formula, space group, system, measured, method, remark, theoretical bandgap energy [eV]
KSb5S8, Pc, -, optical gap = 1.82 eV (crystalline), PBE+D3, -, 1.4
AgPd(IO3)3, "P-1, #2", r2SCAN-optimized structure, -, TASK, -, 2.0
HgCl, I4/mmm, on the r2SCAN+rVV10 structure, band gap = 3.5 eV, r2SCAN0, -, 4.2
vacancy-ordered double perovskite Cs2SnBr6, Fm-3m, -, -, B3LYP, -, 2.9
Pb3BiV3O12, "Cc, #9", r2SCAN-optimized structure, -, PBEsol-1/2, -, 3.4
chalcopyrite silver aluminum sulfide, -, -, "band gap = 3.13 eV (single crystal, room-temperature gap)", HSEsol, -, 3.1
BiCdO2Cl, "P21/m, #11", after r2SCAN+rVV10 structural relaxation, -, B3LYP, it relaxed far from the starting structure, 4.6
LiH, Fm-3m, on the r2SCAN structure, -, DD-RSH-CAM, -, 5.1
Bi4GeTe7, "P-3m1, #164", after r2SCAN+rVV10 structural relaxation, band gap = 0.21 eV (electrical resistivity), LC-ωPBE, -, 4.5
Ruddlesden–Popper Sr3Ti2O7, I4/mmm, on the r2SCAN structure, "band gap = 3.44 eV (powder, 295 K, diffuse reflectance)", DD-r2SCANH with spin-orbit coupling, -, 4.1
delta-CsPbI3, Pnma, on the r2SCAN+rVV10 structure, -, G0W0 from HSE06, -, 4.1
chalcopyrite copper gallium telluride, -, after r2SCAN+rVV10 structural relaxation, band gap = 1.23 eV (chalcopyrite), HSE06 with spin-orbit coupling, -, 1.1